Simulation summary

Q: What does r2SCAN+rVV10 give for trigonal TiAsCl [P3m1, trigonal] (+3% biaxial strain in the (0001) plane)?
A: The volume is 22.5 Å³/atom.

Task: estimate the DFT-PBE result for rhombohedral ordered Si0.5Ge0.5 [R-3m, rhombohedral].
Answer: elastic constant C33 163.0 GPa and elastic constant C44 49.21 GPa

Q: What does PBE+D3(BJ) give for hexagonal TaWSe4 [P-6m2, hexagonal] (+1.5% biaxial strain in the (0001) plane)?
A: The computed band gap is 0.00 eV.

Task: estimate the DFT-PBEsol result for orthorhombic Ni3GeSi [Cmcm, orthorhombic].
Answer: formation energy -0.42 eV/atom

Task: estimate the DFT-r2SCAN result for orthorhombic Ti3MoN2 [Imm2, orthorhombic] (-1.5% uniaxial strain along [010]).
Answer: density of states within about 0.2 eV of the Fermi level 0.631 states/eV per atom

Q: What does DFT-r2SCAN give for orthorhombic ordered In0.5Ga0.5Te [I222, orthorhombic] (-4.5% biaxial strain in the (001) plane)?
A: The lowest optical phonon at the zone centre (negative if imaginary) is -52.30 cm⁻¹.

Task: estimate the DFT-PBE result for monoclinic Pb3ZrTi2O9 [Pm, monoclinic] (+0.8% biaxial strain in the (010) plane).
Answer: lattice constant a 6.131 Å, lattice constant b 3.924 Å, lattice constant c 9.190 Å, density 7.264 g/cm³, mean distance to the nearest neighbour 2.022 Å and shortest distance from O to its first shell of neighbours 1.739 Å

Task: estimate the DFT-PBEsol result for tetragonal ScY2AlN4 [P-42m, tetragonal].
Answer: computed band gap 0.83 eV

Task: estimate the DFT-PBEsol result for cubic LuCu5 (-2% biaxial strain in the (001) plane).
Answer: density of states within about 0.2 eV of the Fermi level 0.515 states/eV per atom, energy relative to the unstrained cell 5.925 meV/atom and mean in-plane stress, positive in tension -3.798 GPa

Q: What does DFT (LDA) give for tetragonal ordered Ga0.25Al0.75Sb [P-4m2, tetragonal]?
A: The volume is 28.6 Å³/atom.

Task: estimate the DFT-PBE result for tetragonal Ca2TiNbO6 [P4/mmm, tetragonal].
Answer: volume 12.4 Å³/atom

Q: What does DFT-PBE give for cubic Cs3Sb (-3% uniaxial strain along [110], other dimensions held) (remark: doubtful)?
A: The hole mass (harmonic mean over directions) is 0.726 m_e.

Experiment gives ZnTe (F-43m) a volume of 28.22 Å³/atom (diffraction).
Q: What does DFT-PBEsol give for hexagonal ZnTe [P6222, hexagonal]?
A: The volume is 25.1 Å³/atom.

Task: estimate the MEAM (force field) result for L12 Ni3Fe [Pm-3m] (-1.5% biaxial strain in the (001) plane).
Answer: energy relative to the unstrained cell 4.868 meV/atom and mean in-plane stress, positive in tension -4.724 GPa

Q: What does DFT-PBE give for orthorhombic TiMo2 [Fmmm, orthorhombic]?
A: The density of states within about 0.2 eV of the Fermi level is 1.032 states/eV per atom and the mean Fermi velocity is 4.673 10⁵ m/s.

As measured, ZrO2 (monoclinic, P21/c) has a highest zone-centre phonon of 753 cm⁻¹ (powder, Raman spectroscopy).
Task: estimate the PET-OMat-S (machine-learned potential) result for cubic ZrO2 [Fm-3m] (remark: without LO-TO splitting).
Answer: highest zone-center phonon 545 cm-1

Q: What does DFT-PBEsol give for In5AlP5As [P3m1] (+2.4% uniaxial strain along [1-100])?
A: The lattice constant a is 4.197 Å, the lattice constant c is 20.16 Å, the density is 4.560 g/cm³, the mean distance to the nearest neighbour is 2.510 Å, the shortest distance from In to its first shell of neighbours is 2.539 Å and the longest distance from In to its first shell of neighbours is 2.623 Å.

Q: What does DFT-r2SCAN give for Na2TaNbO6 [C2]?
A: The mean distance from the Na site to its 4 nearest neighbours is 2.319 Å.

Q: What does PET-MAD-S 1.6+D3(BJ) (machine-learned potential) give for SnSiC2 [R3m]?
A: The shear modulus (Hill average) is 120.5 GPa, the Young's modulus (Hill average) is 294.2 GPa, the elastic constant C11 is 350.2 GPa, the elastic constant C12 is 93.62 GPa, the elastic constant C13 is 66.63 GPa and the elastic constant C33 is 428.6 GPa.

Task: estimate the MACE-MPA-0 (machine-learned potential) result for PbCNi3 [Pm-3m].
Answer: shear modulus (Hill average) 41.50 GPa, Young's modulus (Hill average) 114.2 GPa, elastic constant C11 231.9 GPa, elastic constant C12 115.1 GPa, elastic constant C44 32.92 GPa and Poisson's ratio (Hill average) 0.376

Q: What does DFT (LDA) give for tetragonal Nb3MoCo12 [P4/mmm, tetragonal] (+2% biaxial strain in the (001) plane)?
A: The density of states within about 0.4 eV of the Fermi level is 1.083 states/eV per atom.

Task: estimate the PET-MAD-S 1.6 (machine-learned potential) result for monoclinic PbHfH6 [C2/m, monoclinic].
Answer: lowest optical phonon at the zone centre (negative if imaginary) -469.6 cm⁻¹

Task: estimate the HSE06@PBE result for LaLuAl2O6 [P4/mmm].
Answer: computed band gap 4.94 eV

Q: What does GW (G0W0 from PBE) give for rhombohedral InSbSe2Te [R3m, rhombohedral] (+1% biaxial strain in the (0001) plane) (remark: doubtful: the step to a band edge, which was taken from another method's bands, may not hold here)?
A: The computed band gap is 0.37 eV.

Q: What does PET-OMat-S (machine-learned potential) give for rhombohedral Co3Ge2Se2 [R-3m, rhombohedral]?
A: The elastic constant C44 is 59.87 GPa.

Task: estimate the DFT-PBE result for a sheet of VPt2S6 (on the lattice of VPt2Se6).
Answer: density of states within about 0.2 eV of the Fermi level 0.447 states/eV per atom, spin polarisation near the Fermi level 98.92 % and largest spin moment on one atom 1.087 μB

Task: estimate the GW (G0W0 from PBE) result for cubic ordered Sn0.5Si0.5O2 [F-43m, cubic].
Answer: computed smallest direct gap 5.893 eV

Task: estimate the DFT-PBEsol result for orthorhombic Mg2Zn2OF6 [Pmmn, orthorhombic].
Answer: computed band gap 3.68 eV

Q: What does PET-OMat-S (machine-learned potential) give for MoV3Se8 [C2/m] (-2.4% biaxial strain in the (001) plane, other dimensions held)?
A: The energy relative to the unstrained cell is 12.39 meV/atom and the mean in-plane stress, positive in tension is -4.536 GPa.

Task: estimate the PET-OMAD-S (machine-learned potential) result for rhombohedral InAlAsSb [R3m, rhombohedral] (-1.2% biaxial strain in the (0001) plane).
Answer: energy relative to the unstrained cell 2.834 meV/atom and mean in-plane stress, positive in tension -1.360 GPa

Q: What does DFT-PBE give for tetragonal CuInSn [I4mm, tetragonal]?
A: The density of states within about 0.2 eV of the Fermi level is 0.458 states/eV per atom and the mean Fermi velocity is 9.995 10⁵ m/s.

Q: What does DFT-PBE give for tetragonal KBiHf2O6 [P4/mmm, tetragonal]?
A: The volume is 14.2 Å³/atom.